Simulation summary

HfGeO4 (I41/a) was studied in HSE06 hybrid DFT, where its magnetic moment per atom equals 0.00 μ_B/atom.
Mg2ZnTe3 (Cmc21) was studied in r2SCAN+rVV10, where its magnetic moment per atom equals 0.00 μ_B/atom.
Within r2SCANh, Zn16ZrTi7O32 (#5) is found to have a calculated band gap with SOC of 3.84 eV, a ρ of 5.43 g/cm3 and an E_hull (compound itself excluded from the hull) of 22 meV atom⁻¹.
Ba4SbAsO (I4mm) was studied in r2SCAN+rVV10, where its ΔH_f equals -1.81 eV atom⁻¹.
Within r2SCAN+rVV10, Lu2IrIn (P4/mmm) is found to have a cell volume per atom of 21.5 Å3/atom.
YPt3Al2 (P63/mmc) was studied in r2SCAN meta-GGA, where its ρ equals 11.80 g/cm3, its E_hull (compound itself excluded from the hull) equals -37 meV atom⁻¹, its E_coh per atom equals 5.98 eV atom⁻¹ and its electronic DOS g(E_F) equals 0.27 per eV per atom.
PbLa2Se4 (#122) was studied in HSE06 hybrid DFT, where its calculated minimum direct band gap equals 2.53 eV and its calculated band gap with SOC equals 2.13 eV. In experiments on PbLa2Se4 (I-43d), the band gap is 1.26 eV (p-type).
Pr3CoC4 (#12) was studied in r2SCAN meta-GGA (remark: 4f moments left out), where its magnetic moment per atom equals 0.00 μ_B/atom.
CdAl2Sb2Te (P3m1) was studied in r2SCAN meta-GGA, where its r2SCAN-calculated ε_inf equals 9.40.
A neutral vacant N site (Va(N)) in Hf3N (#167) was studied in r2SCAN with the RPA's correction, where its RPA-corrected E_vac (most electronegative element) equals 3.60 eV.
Ca2P2S6 (#14) was studied in r2SCAN meta-GGA, where its cell volume per atom equals 22.1 Å3/atom.
Within r2SCAN meta-GGA, LaZrSbO6 (#149) (temperature: 1300, phases: crystal) is found to have a mean atomic volume of the crystalline phase from first-principles MD at 1300 K of 14.81 Å3/atom.
Within r2SCAN meta-GGA, interstitial C (C(i)) in CaGd4O7 (#2) is found to have a net cell magnetic moment change ΔM for one added C atom of 0.00 μ_B.
Within r2SCAN meta-GGA, antiperovskite La3InO is found to have a magnetic moment per atom of 0.00 μ_B/atom.
The (11-3) facet of Ca2CrNbO6 (#14) was studied in r2SCAN meta-GGA, where its specific surface energy equals 1.49 J/m².
Mn4GaAl (C2/m) (no spin) was studied in r2SCAN meta-GGA, where its ΔH_f equals 0.27 eV atom⁻¹.
The (130) surface of Zr3AsO (Cmcm) (slab: large) was studied in RPBE, where its DFT (RPBE) adsorption energy for H* equals -0.997 eV.
Within r2SCAN meta-GGA, the (023) facet of NaTa3N5 (#63) is found to have a specific surface energy of 1.21 J/m².
A neutral vacant Cu site (Va(Cu)) in ScCu4Ag (#216) was studied in r2SCAN meta-GGA, where its change in total cell magnetization due to one vacancy equals 0.00 μ_B.
Within RPBE, the (001) facet of Ta2Se (#12) is found to have a RPBE molecular adsorption energy of H2O of -0.34 eV.
Within r2SCAN+rVV10, the (10-17) surface of Pb5Te4Se (R-3m) is found to have a specific surface energy of 0.40 J/m².
Cs2Mg(SeO4)2·6H2O Tutton's salt was studied in r2SCAN meta-GGA, where its ρ equals 2.96 g/cm3, its E_hull (compound itself excluded from the hull) equals -12 meV atom⁻¹ and its E_coh per atom equals 3.73 eV atom⁻¹.
Within RPBE, the (130) surface of Zr3InN (Cmcm) is found to have a RPBE molecular adsorption energy of N2 of -1.50 eV.
Li15Sn4 (#220) was studied in r2SCAN meta-GGA, where its B_0 equals 25 GPa.
Within DFT (PBEsol), Ga2BiSb (I-42d) is found to have a ρ of 6.49 g/cm3, an E_hull (compound itself excluded from the hull) of 30 meV atom⁻¹ and an electronic DOS g(E_F) of 0.03 per eV per atom.
Within r2SCAN (on a learned potential's structures, which DFT didn't relax again where its forces were small, with any size correction from that potential's own relaxations), monoclinic Li2ZrO3 (C2/c) is found to have a diffusion barrier of interstitial copper along the most favourable path of 0.206 eV.
Bi16Sn15RuO56 (P-1) was studied in r2SCAN meta-GGA (remark: the magnetic order is undecided), where its largest site-resolved magnetic moment equals 1.16 μ_B and its μ_0M equals 0.02 T.
Within r2SCAN meta-GGA, CeMnSi (P4/nmm) is found to have a shear modulus of 48 GPa and a Young's modulus of elasticity of 115 GPa.
Within r2SCAN meta-GGA, the (10-10) facet of Zr2MnFe3 (#194) is found to have a specific surface energy of 2.26 J/m².
Within an estimate of Ce³⁺'s light (PBEsol ΔSCF and a learned potential's force constants), GdLuI6 (#146) is found to have an estimated ΔE_Stokes(Ce³⁺) of 0.15 eV and a predicted full width at half maximum of each of the two Ce³⁺ emission sub-bands at 300 K of 149 meV.
MgP4 (P21/c) was studied in r2SCAN meta-GGA, where its ΔH_f equals -0.40 eV atom⁻¹.
Interstitial Ag (Ag(i)) in X2 phase Y2SiO5 was studied in the study of a defect (r2SCAN, against HSE06's band edges), where its defect formation enthalpy at mid-gap E_F under the growth conditions most favourable to the defect equals 2.85 eV and its E_f(Ag_i) at E_F = E_VBM + E_g/2 with μ_Ag at its elemental value equals 2.85 eV.